Computed values

1T-titanium ditelluride by optB86b-vdW -> cell length a 3.748 Å, lattice parameter c 6.529 Å; vs experiment: a = 3.76 Å (hexagonal)
chalcopyrite cadmium tin arsenide (space group I-42d, #122) by HSE06 -> theoretical Eg^dir 0.25 eV; vs experiment: band gap 0.26 eV (chalcopyrite, 0 K)
geversite (platinum diantimonide) by OFR2 -> cell length a 6.465 Å; vs experiment: a = 6.44 Å (pyrite type)
cubic Laves phase LaPt2 by revTPSS -> cell length a 7.756 Å; vs experiment: a = 7.774 Å (diffraction)
orthoferrite SmFeO3 (space group Pnma, #62) by HSEsol -> cell volume per atom 11.3 Å^3/atom; vs experiment: volume 11.63 Å³/atom (diffraction)
Laves phase CsBi2 by rVV10 -> cell volume per atom 39.6 Å^3/atom
gadolinium orthoferrite perovskite by LAK (remark: in its own antiferromagnetic order) -> magnetic moment per atom 0.00 μB/atom; vs experiment: saturation moment per atom 0.0098 μB (orthoferrite, in a saturating field, weak ferromagnetic moment of canted antiferromagnet)
Ni2NbSn (space group Fm-3m) by vdW-DF2 -> cell volume per atom 16.0 Å^3/atom; vs experiment: volume 14.58 Å³/atom (diffraction)
K2EuSiSe5 (space group P21/c, #14) by AM05 -> cell volume per atom 28.2 Å^3/atom; vs experiment: volume 28.44 Å³/atom (171 K, diffraction)
zircon-type ZrSiO4 by LDA -> B0 236 GPa; vs experiment: bulk modulus 229.3 GPa (single crystal, 295 K, Voigt-Reuss-Hill average of measured adiabatic elastic constants)
Rb2Zn3(SeO3)4 (space group P21/c, #14) by HSE06+D3 -> theoretical bandgap energy 5.69 eV
pyrite iron disulfide (space group Pa-3, #205), structure from r2SCAN relaxation by PBEsol with its own U and V -> theoretical bandgap energy 1.70 eV
demicheleite-(I) (bismuth sulfoiodide) by optB86b-vdW -> cell length a 8.518 Å, b lattice parameter 4.166 Å, lattice parameter c 10.358 Å; vs experiment: a = 8.513, b = 4.176, c = 10.262 Å (powder X-ray diffraction, on the paper's own axes)
B1 lanthanum antimonide by LDA -> cell length a 6.401 Å; vs experiment: a = 6.47 Å (rock-salt)
chalcopyrite zinc silicon phosphide (space group I-42d, #122) by rVV10 -> cell length a 5.437 Å, lattice parameter c 10.576 Å; vs experiment: a = 5.399 Å
perovskite lanthanum rhodate by PBE0 -> enthalpy of formation -2.35 eV/atom
rock-salt KBr (space group Fm-3m), on the r2SCAN+rVV10 structure by QSGW -> theoretical Eg^dir 8.60 eV; vs experiment: band gap 7.4 eV
tetragonal titanium beryllide by r2SCAN+rVV10 -> C33 309 GPa, C44 138 GPa, C66 123 GPa
orthorhombic palladium diselenide (space group Pbca, #61) by BLYP (remark: it relaxed far from the starting structure; the highest polar mode's) -> zone-center TO phonon frequency 227 cm⁻¹
Ba2ZnV2O8 (space group P21/c, #14) by r2SCAN0 -> enthalpy of formation -2.88 eV/atom
NaInTe2 (space group I4/mcm), on the r2SCAN+rVV10 structure by G₀W₀@HSE06 -> theoretical Eg^dir 2.00 eV
rock-salt samarium monotelluride, 4f states included as valence states by r2SCANh -> local spin moment on Sm 5.91 μ_B
spinel cadmium chromium selenide by revPBE -> cell volume per atom 23.5 Å^3/atom; vs experiment: volume 22.07 Å³/atom (diffraction)
Hg7InS6Cl5 (space group P-1, #2) by r2SCANh -> enthalpy of formation -0.62 eV/atom